Task: estimate the DFT (PBEsol) result for Al4P3As [I-42m, tetragonal] (-0.5% biaxial strain in the (001) plane).
Answer: calculated bandgap energy 1.23 eV

Task: estimate the GW (G0W0@PBE) result for Sb2STe2 [R3m, rhombohedral] (at 3 GPa) (remark: doubtful: the step to a band edge, which was taken from another method's bands, may not hold here).
Answer: calculated bandgap energy 0.25 eV

Task: estimate the DFT (r2SCAN) result for GeSiO4 [Ima2, orthorhombic] (at 3 GPa).
Answer: calculated bandgap energy 4.90 eV

Task: estimate the GW (G0W0@LDA) result for TiO2 (titanium oxide) [P4_2/nmc, tetragonal].
Answer: calculated bandgap energy 3.91 eV
Experiment gives TiO2 (anatase, I41/amd) a band gap of 3.14 eV (powder, single-beam photoacoustic spectroscopy).

Task: estimate the HSE06@PBE result for HfSnO4 (hafnium tin oxide) [P-4m2, tetragonal].
Answer: calculated bandgap energy 3.16 eV

Q: What does DFT (PBE) give for orthorhombic NiSi [Pnma, orthorhombic] (+1.6% biaxial strain in the (001) plane)?
A: The calculated bandgap energy is 0.00 eV.
In experiments on unstrained NiSi (Pnma), the band gap is 0 eV (a metal, no gap).

Task: estimate the hybrid DFT (HSE06) result for CdZn3O4 (cadmium zinc oxide) [Pm, monoclinic].
Answer: calculated bandgap energy 1.92 eV
As measured, CdZn3O4 (alloy, P63mc) has a band gap of 2.46 eV (film, near-band-edge luminescence).

Q: What does DFT (LDA) give for VCo3Si8 (vanadium cobalt silicide) [Cmmm, orthorhombic]?
A: The calculated bandgap energy is 0.00 eV.

Q: What does hybrid DFT (HSE06) give for Pb2SSe [P4/nmm, tetragonal] (+0.75% shear strain between [100] and [001])?
A: The calculated bandgap energy is 0.85 eV.
Measurements on unstrained PbS0.5Se0.5 (alloy, Fm-3m) find a band gap of 0.33 eV (300 K).

Task: estimate the rev-vdW-DF2 result for MgZnSSe [R3m].
Answer: calculated bandgap energy 1.53 eV

Q: What does HSE06@PBE give for Zn2SnSiO6 [R3] (+1.2% biaxial strain in the (0001) plane)?
A: The calculated bandgap energy is 3.99 eV.

Q: What does DFT (PBEsol) give for LaAuGa3 [I-4m2]?
A: The calculated bandgap energy is 0.00 eV.

Task: estimate the DFT (PBE) result for intermetallic FeNi [P3m1, trigonal].
Answer: calculated bandgap energy 0.00 eV

Task: estimate the r²SCAN+D3(BJ) result for Al2Ga6Te3Se3S2 [Pm, monoclinic].
Answer: calculated bandgap energy 1.23 eV

Task: estimate the HSE06@PBE result for anatase-type SnO2 (-3% uniaxial strain along [110], other dimensions held).
Answer: calculated bandgap energy 3.54 eV
In the lab, unstrained SnO2 (P42/mnm) shows a band gap of 3.6 eV (0 K).

Q: What does GW (G0W0@PBE) give for BN [F-43m, cubic] (+1.5% biaxial strain in the (111) plane)?
A: The calculated bandgap energy is 5.97 eV.
In experiments on unstrained BN (cubic, F-43m), the band gap is 6.4 eV.